Simulation summary

Calculations on CuIn2Te4 [I-4, tetragonal] (+2% biaxial strain in the (100) plane) with GGA-PBE yield a computed band gap of 0.00 eV. Calculations on Sn3PtS8 [P-3m1, trigonal] with SCAN yield a computed band gap of 0.81 eV. Calculations on BaCaTi2O6 [P4/mmm, tetragonal] with GGA-PBEsol yield a computed band gap of 1.78 eV. With DFT-LDA, we obtain for a sheet of PbZnSe2 (+4.5% biaxial strain in its plane) a computed band gap of 0.20 eV. Calculations on wurtzite aluminium phosphide [P63mc, hexagonal] with TASK yield a computed band gap of 2.97 eV. When AlP (zincblende, F-43m) is measured, the band gap is 2.45 eV (298 K, indirect). Calculations on MgZnO2 [P3m1] (P3m1 order with 50% unlike pairs) with vdW-DF-C09 yield a computed band gap of 1.86 eV. In experiments on Mg0.5Zn0.5O (alloy), the band gap is 4.5 eV (film, metastable solid solution). With r2SCAN+D3(BJ), we obtain for Hf3S2Se3Te [P3m1, trigonal] (+1.2% biaxial strain in the (0001) plane) a computed band gap of 0.00 eV. Calculations on LiCdGa2 [P2/m, monoclinic] with r²SCAN yield a computed band gap of 0.00 eV. Calculations on t-hafnium dioxide (+1.5% shear strain between [100] and [001]) with HSE06@PBE yield a computed band gap of 6.48 eV. When unstrained HfO2 (phase not stated) is measured, the band gap is 5.68 eV (approximate value). Calculations on CoF2 (cobalt difluoride) [P42/mnm, tetragonal] with HSE yield a computed band gap of 4.95 eV. With r2SCAN+rVV10, we obtain for K2PtC2 [P-3m1, trigonal] a computed band gap of 1.02 eV. Calculations on SnO [Pmn21] (-1% biaxial strain in the (010) plane) with HSE03 yield a computed band gap of 1.91 eV. In experiments on unstrained SnO (P4/nmm), the band gap is 0.7 eV (indirect, approximate). Calculations on AlB2As3 [P-6m2] with PBEsol+D3(BJ) yield a computed band gap of 0.00 eV. With PBE0+D3(BJ), we obtain for InGa5Sc2N8 [P-42m, tetragonal] a computed band gap of 3.96 eV. Calculations on Hg2Mg3S4Se [R3m] (+2% biaxial strain in the (0001) plane) with PW91 yield a computed band gap of 0.58 eV. Calculations on Sr2BiAsO6 [I4/m, tetragonal] (-4.5% biaxial strain in the (001) plane) with GGA-PBEsol yield a computed band gap of 1.78 eV. Calculations on WO3 [Pm-3m] (+2% uniaxial strain along [001], other dimensions held) with rev-vdW-DF2 yield a computed band gap of 0.48 eV. When unstrained WO3 (P21/c) is measured, the band gap is 2.7 eV. Calculations on NaFeAs (sodium iron arsenide) [P4/nmm, tetragonal] (+2% uniaxial strain along [001]) with WC (remark: doubtful) yield a computed band gap of 0.00 eV. Calculations on SrSi6N8 [Imm2, orthorhombic] with HSE06@PBE yield a computed band gap of 4.49 eV. Measurements on it find a band gap of 3.6 eV (powder, diffuse reflectance edge). With GGA-PBEsol, we obtain for YAgMg [P-62m, hexagonal] a computed band gap of 0.00 eV. Calculations on Zn5Se3Te2 [Imm2] with r²SCAN yield a computed band gap of 1.33 eV. Calculations on Sn3SiO8 [Cmmm, orthorhombic] (+1% uniaxial strain along [001]) with HSE06@PBE yield a computed band gap of 2.66 eV. With GGA-PBE, we obtain for BaPbTi2O6 [P4/mmm, tetragonal] (-2.25% biaxial strain in the (001) plane, other dimensions held) a computed band gap of 1.80 eV. Calculations on Sc3Al2InN6 [Pmm2, orthorhombic] with WC yield a computed band gap of 0.95 eV. With GGA-PBEsol, we obtain for PdPt2 [P-3m1, trigonal] (on the lattice of PdNi2) a computed band gap of 0.00 eV. With r²SCAN, we obtain for SiSn [P3m1, trigonal] a computed band gap of 0.36 eV. With DFT-LDA, we obtain for RbLiTa2O6 [Amm2, orthorhombic] a computed band gap of 2.43 eV. With r²SCAN, we obtain for Hf2Ge2TeO [P4mm, tetragonal] a computed band gap of 0.00 eV. Calculations on SbVS4 [P63/mmc, hexagonal] (spins alternating (0001) planes) with DFT-LDA yield a computed band gap of 0.00 eV. Calculations on In4PAs3 [Amm2, orthorhombic] with HSE yield a computed band gap of 0.43 eV. With HSE06@PBE, we obtain for In2GaAlO6 [R3, rhombohedral] a computed band gap of 3.79 eV. Calculations on Pt2Ga3Sn [R3m, rhombohedral] with GGA-PBE yield a computed band gap of 0.00 eV.